HfTa2Ge in P42/n
functional: r²SCAN+rVV10
bulk modulus K: 185 GPa

TlNi2GeVO7 in R-3
functional: r²SCAN+U
bulk modulus K: 69 GPa

TiAl7 in Fm-3m
functional: r2SCAN
bulk modulus K: 102 GPa

La2OTe2 in Pnma
functional: r2SCAN
bulk modulus K: 48 GPa

RhHfTe in P4/nmm
functional: r2SCAN
bulk modulus K: 74 GPa

Zn8Ti6V6N9 in P-3
functional: r2SCAN
bulk modulus K: 149 GPa

cubic GeTe in Fm-3m
functional: r²SCAN+rVV10
bulk modulus K: 54 GPa
expt.: GeTe (R3m): bulk modulus = 35 GPa (synchrotron powder XRD in a diamond anvil cell)

GeSiO4 in Cmmm
functional: r2SCAN
bulk modulus K: 283 GPa

AlAsO4 in R-3
functional: r²SCAN+rVV10
bulk modulus K: 85 GPa
expt.: AlAsO4 (trigonal, P3121): bulk modulus = 36 GPa

Hf21TlGe2C14Sb12 in R-3
functional: r2SCAN
bulk modulus K: 46 GPa

KY2InSe4 in P2/m
functional: r²SCAN+rVV10
bulk modulus K: 43 GPa

NaLiLa6Co4Zn2B4 in P4mm
functional: r²SCAN+rVV10
bulk modulus K: 42 GPa